Formula	Symmetry	Method	Remark	Result	experiment
fluorite CaF2	-	r2SCAN	-	lattice parameter a 5.439 Å	a = 5.462 Å (fluorite)
Tl2Te3	Cc	r2SCAN-L	-	lattice parameter a 12.168 Å; b 6.864 Å; unit cell dimension c 10.495 Å; lattice parameter β 122.31 deg	-
rocksalt NbC	Fm-3m	revTPSS	the same as its TO mode, since it is a metal in this method	ν_LO(Γ) 547 cm-1	-
C15 YAl2	-	PET-MAD (a learned potential that was trained on r2SCAN), at its own relaxed structure and not DFT's	-	E_form -0.58 eV per atom	formation enthalpy -160.4 kJ/mol (Calvet calorimetry)
cubic Laves phase LaAl2	Fd-3m	LAK	-	E_form -0.51 eV per atom	formation enthalpy -151 kJ/mol (cubic, 298 K)
ε-CoSi	-	BLYP	-	E_form -0.29 eV per atom	formation enthalpy -24 kcal/mol (FeSi type)
monoclinic Cu6Sn5	-	r2SCAN0	-	E_form 0.01 eV per atom	formation enthalpy -77.4 kJ/mol, or -0.07293 eV/atom (η', 298 K)
PbBiO2Cl	Cmcm	r2SCAN, corrected for spin-orbit coupling	-	calculated direct gap E_g^dir 2.41 eV	optical gap 2.45 eV (at an unstated temperature, by diffuse reflectance, on a powder)